Computed values

Experiment gives unstrained Cu2CsBr3 (Cmcm) an optical gap of 3.89 eV (powder, photoluminescence excitation peak at room temperature).
Q: What does r2SCAN give for Cu₂CsBr₃ [Cmcm] (uniaxial strain ε = -0.5% along [010])?
A: The calculated VBM–CBM gap is 1.89 eV.

Task: estimate the PET-MAD-S 1.6 (machine-learned potential) result for CdZnCa₄Li₂ [R3̄m] (-1.5% isotropic strain within the (0001) plane).
Answer: strain-induced change in total energy 1.947 meV per atom and mean in-plane stress (negative in compression) -0.871 GPa